Simulation summary

Calculations on rutile vanadium dioxide with PBE yield a wavenumber of the lowest-lying optical phonon at the Brillouin zone centre (negative if imaginary) of -265.3 cm⁻¹.
Calculations on gallium nitride with vdW-DF2 yield a wavenumber of the lowest-lying optical phonon at the Brillouin zone centre (negative if imaginary) of 135.0 cm⁻¹.
In the lab, unstrained HfO2 (phase not stated) shows an electronic permittivity of 4 (refractive index squared) and a refractive index of 1.95 (infrared). With PBE, we obtain for cotunnite hafnium oxide (Pnma, orthorhombic) (ε_biax = +2% in the (010) plane) a wavenumber of the lowest-lying optical phonon at the Brillouin zone centre (negative if imaginary) of 76.82 cm⁻¹, a mean clamped-ion dielectric constant of 5.698 and a n_∞ (orientational average) of 2.387.
Experiment gives RbZnF3 (Pm-3m) a refractive index of 1.508 (powder, at 589 nm, grain immersion). With PBE, we obtain for cubic perovskite rubidium zinc fluoride (Pm3̄m, cubic) a wavenumber of the lowest-lying optical phonon at the Brillouin zone centre (negative if imaginary) of 111.4 cm⁻¹, a mean clamped-ion dielectric constant of 2.503, a n_∞ (orientational average) of 1.582 and a double refraction (n_e − n_o) of 0.000.
With PBEsol, we obtain for YSc₄InN₆ (Cm, monoclinic) (+3.6% [010]/[001] shear strain) a wavenumber of the lowest-lying optical phonon at the Brillouin zone centre (negative if imaginary) of 115.7 cm⁻¹.
In experiments on unstrained Al4C3 (hexagonal, R-3m), the refractive index is 2.7 (at 589 nm). Calculations on rhombohedral aluminum carbide (R3̄m, rhombohedral) (+4.5% biaxial (112̄0) strain at constant perpendicular cell length) with PBEsol yield a wavenumber of the lowest-lying optical phonon at the Brillouin zone centre (negative if imaginary) of 166.3 cm⁻¹, a mean clamped-ion dielectric constant of 8.697 and a n_∞ (orientational average) of 2.949.
With PBEsol, we obtain for CdZn₃F₈ (C2/m, monoclinic) a wavenumber of the lowest-lying optical phonon at the Brillouin zone centre (negative if imaginary) of 52.60 cm⁻¹, a mean clamped-ion dielectric constant of 2.603 and a n_∞ (orientational average) of 1.613.
With SevenNet-l3i5 (machine-learned potential), we obtain for Pt₁₀In₂CSe (Pmmm, orthorhombic) a wavenumber of the lowest-lying optical phonon at the Brillouin zone centre (negative if imaginary) of -248.8 cm⁻¹.
Calculations on MnP-type nickel germanide with PET-OMat-S (machine-learned potential) yield a wavenumber of the lowest-lying optical phonon at the Brillouin zone centre (negative if imaginary) of 99.56 cm⁻¹.
With PBEsol, we obtain for KTaO3 (Pm-3m) (-3% biaxial strain in the (001) plane, other dimensions held) (remark: doubtful) a wavenumber of the lowest-lying optical phonon at the Brillouin zone centre (negative if imaginary) of -137.4 cm⁻¹.
With PBEsol, we obtain for a sheet of Mo₂SSe₃ (both in-plane lattice constants changed by +0.75%) a wavenumber of the lowest-lying optical phonon at the Brillouin zone centre (negative if imaginary) of 113.9 cm⁻¹.
Calculations on 4H-copper (+0.5% [112̄0] uniaxial strain) with LDA yield a wavenumber of the lowest-lying optical phonon at the Brillouin zone centre (negative if imaginary) of 84.59 cm⁻¹.
Calculations on hexagonal close-packed lithium (+3.6% [112̄0]/[11̄00] shear strain) with MEAM (force field) yield a wavenumber of the lowest-lying optical phonon at the Brillouin zone centre (negative if imaginary) of 116.8 cm⁻¹.
Calculations on a sheet of iron selenide (uniaxial ε = -1% along the shortest lattice translation) with LDA (remark: doubtful) yield a wavenumber of the lowest-lying optical phonon at the Brillouin zone centre (negative if imaginary) of 139.5 cm⁻¹.
In experiments on unstrained Si3N4 (amorphous), the electronic permittivity is 3.8. With PBEsol, we obtain for α-silicon nitride (P31c, trigonal) (ε_biax = -1.2% in the (0001) plane) a wavenumber of the lowest-lying optical phonon at the Brillouin zone centre (negative if imaginary) of 189.0 cm⁻¹ and a mean clamped-ion dielectric constant of 4.315.
With r²SCAN, we obtain for SnSiO₄ (P2, monoclinic) a wavenumber of the lowest-lying optical phonon at the Brillouin zone centre (negative if imaginary) of 64.71 cm⁻¹, a mean clamped-ion dielectric constant of 2.979 and a n_∞ (orientational average) of 1.726.